Calculated properties

As measured, ZrSe2 (P-3m1) has a band gap of 1.12 eV (single crystal, optical absorption). With sX-LDA, we obtain for ZrSe$_2$ [R$\bar{3}$m] a theoretical band gap E$_g$ of 0.64 eV.

Calculations on BaCuScSe$_3$ [P2$_1$/m] with PBEsol yield a bulk elastic modulus of 52 GPa.

Calculations on Ir$_5$Ni [P4/mmm] ((110) biaxial strain, ε = -1%) with HSE12 yield a DOS within ~0.2 eV of E$_F$ of 0.579 states/eV per atom, an E(ε) − E(0) of 5.797 meV per atom and an average in-plane stress (σ$_{xx}$ + σ$_{yy}$)/2 (tensile > 0) of -7.166 GPa.

Calculations on ordered Ba$_{0.5}$Ca$_{0.5}$PtN [P$\bar{4}$m2] with PET-MAD-S 1.6 (machine-learned potential) yield a bulk elastic modulus of 107 GPa.

Calculations on Ga$_2$AsBi [I$\bar{4}$2d] with PBEsol yield a C44 of 38.97 GPa, a maximum zone-centre phonon frequency ω$_{max}$ of the modelled cell of 245.3 cm⁻¹, a VRH Poisson's ratio of 0.261, a polycrystalline longitudinal elastic wave velocity v$_l$ of 3.772 km s⁻¹, an aggregate shear-wave velocity V$_S$ of 2.144 km s⁻¹ and a Debye temperature from elastic wave velocities of 237.2 K.

Calculations on Rb$_2$PI$_5$ [I4mm] with r²SCAN yield a softest optical mode frequency at q = 0 (negative if unstable) of 10.32 cm⁻¹.

With MACE-MPA-0 (machine-learned potential), we obtain for ZnInGaS$_4$ [I$\bar{4}$] a V/N of 23.3 Å^3/atom.

With PET-OMat-S (machine-learned potential), we obtain for ScPtLi$_2$ [P4/mmm] (under 10 GPa) a V/N of 14.8 Å^3/atom.

With PBEsol+DMFT, we obtain for NbPt$_2$ [Immm] a highest long-lived on-site d-electron moment in the paramagnetic (PM) phase of 0.085 Bohr magnetons, a largest instantaneous d-shell moment m$_{inst}$ of 1.721 Bohr magnetons and an effective mass enhancement of 1.061.

Calculations on Ba2LuNbO6 [Fm-3m] with BEEF-vdW yield a softest optical mode frequency at q = 0 (negative if unstable) of -45.05 cm⁻¹.

With r²SCAN, we obtain for La$_2$Pd$_3$NiAl$_2$ [P3m1] a V/N of 20.3 Å^3/atom.

With r²SCAN, we obtain for Ag$_4$SrPbO$_4$ [C2] a bulk elastic modulus of 43 GPa.

With WC, we obtain for SrAu$_2$Zn$_2$ [I4/mmm] a theoretical band gap E$_g$ of 0.00 eV.

Calculations on Sc$_2$NiSb [Amm2] with HSE06 yield a DOS within ~0.2 eV of E$_F$ of 0.385 states/eV per atom and a mean Fermi speed of 4.101 10⁵ m/s.

Calculations on Mn2Fe [C2/c] with PBEsol+SOC yield a DOS within ~0.2 eV of E$_F$ of 1.097 states/eV per atom.

Calculations on NiCu [Pm$\bar{3}$m] with PBEsol yield a V/N of 10.8 Å^3/atom.